Simulation summary

Compound	Space group	System	Theory	Remark	Calculated band gap [eV]	measured
cristobalite-like germanium diselenide	I-42d, No. 122	-	r²SCAN+rVV10	-	1.80	GeSe2 (amorphous): optical gap 2.18 eV (298 K, Tauc gap)
AgZnGaTe3	I-42d	-	r²SCAN+rVV10	-	0.92	-
Cu2HgGeSe2S2	C2	-	HSE06	-	0.79	-
Rh7Te10	P-1, No. 2	-	r²SCAN+rVV10	-	0.00	-
bcc niobium	-	no spin	r2SCAN	-	0.00	Nb (Im-3m): band gap 0 eV (a metal, no gap)
In3GaP4	P-43m	-	HSE06	-	1.64	In0.75Ga0.25P (P63mc): band gap 1.6 eV (nanostructure, 10 K, photoluminescence assigned to band-to-band emission)
NaBa7Ta16O48	P-31m	-	r²SCANh	-	0.00	-
Ba3(AsO4)2 (barium arsenate)	R-3m, No. 166	-	DD-r²SCANH with spin-orbit coupling	-	7.99	-
chalcopyrite silver indium telluride	-	-	HSE06	-	0.98	band gap 0.96 eV
GaLiMg6O8	P4/mmm, No. 123	-	HSE06	-	4.46	-
O10Sn4Zr	P-1, No. 2	-	HSE06	-	3.60	-
HgHo2O4	C2/m, No. 12	-	HSE06	4f levels left out	3.68	-
Cu2S2SiTe2Zn	C2, No. 5	-	HSE06	-	1.78	-
Bi2O2PbSr7	I4/mmm, No. 139	no spin	r2SCAN	-	0.44	-
inverse spinel zinc orthostannate	Imma, No. 74	start: HSE06	GW (G0W0 from HSE06)	-	3.73	-
cubic silver phosphate	-	-	r²SCAN+rVV10	-	0.55	-
Ca3N4NaV	P-1, No. 2	-	HSE06	-	2.88	-
ordered Mg0.25Cd0.5Zn0.25Te0.9375S0.0625	P1, No. 1	-	HSEsol	-	1.99	-
GdLu3O6	Ibca, No. 73	-	HSE06	-	5.15	-
changchengite (BiIrS)	-	-	G0W0 with spin-orbit coupling	-	1.09	-
Mo8O32SnZr3	C2, No. 5	-	r²SCANh	-	3.99	-
Ag2CrO2	P-3m1, No. 164	-	HSE06	-	0.00	-
N2SrTi	P4/nmm, No. 129	-	DD-r²SCANH with spin-orbit coupling	-	2.09	band gap 1.63 eV (polycrystal, optical absorption edge)
BeHg4Se5	I-4, No. 82	-	HSE06	-	0.59	-
SrCu	P63/mmc	-	r²SCAN+rVV10	-	0.00	-
ordered CuGaTe0.5S1.5	C2, No. 5	-	HSE06	-	1.77	-
AsSe2	C2	-	DD-r²SCANH with spin-orbit coupling	-	1.83	-
BeSO4	I-4	-	HSE06	-	9.14	-
Bi2O16Te2W3	C2/c, No. 15	-	HSE06 with spin-orbit coupling	-	3.95	-
Cu2SBr	I-42d	-	r2SCAN	-	0.00	-
K2TeO3 (potassium tellurite)	P-3, No. 147	-	r2SCAN	-	3.90	-
Mg2O24S6SnZr	R3, No. 146	-	r²SCANh	-	5.46	-